Computed values

cubic BaTiO3, under uniaxial strain of -1.2% in the [110] direction by r²SCAN (remark: doubtful) -> directional harmonic mean hole mass ⟨1/mh*⟩⁻¹ 1.184 m_0
MgGeN2 (#166), (0001) in-plane biaxial strain of -1% by GGA-PBEsol -> lowest Γ-point phonon frequency excluding acoustic modes (imaginary reported as negative) 220.4 1/cm, average ε∞ 6.203, isotropically averaged refractive index n(λ → ∞) 2.491, birefringence Δn (ne − no) -0.181
ZrSnSe4 (#115), P = 1 GPa by DFT-LDA -> average DOS within approximately ±0.2 eV of the Fermi level 0.196 states/eV per atom
BiCuSeO (P4/nmm), -3% biaxial strain in the (110) plane, other dimensions held by GGA-PBEsol -> CBM effective mass 0.19 m_0
CoNi3Ge2Si2 (#6) by PET-OMat-S (machine-learned potential) -> lowest Γ-point phonon frequency excluding acoustic modes (imaginary reported as negative) 123.7 1/cm
PtNiAl3 (#156), P = 12 GPa by GGA-PBEsol -> average DOS within approximately ±0.2 eV of the Fermi level 0.199 states/eV per atom
ThGa (#221) by PET-OMat-S (machine-learned potential) -> heat of formation -0.36 eV atom⁻¹
YTaO4 (#115) by PET-OMat-S (machine-learned potential) -> mean atomic volume 11.7 A^3/atom; vs experimental value: YTaO4 (P2/c): volume = 12.21 Å³/atom (diffraction)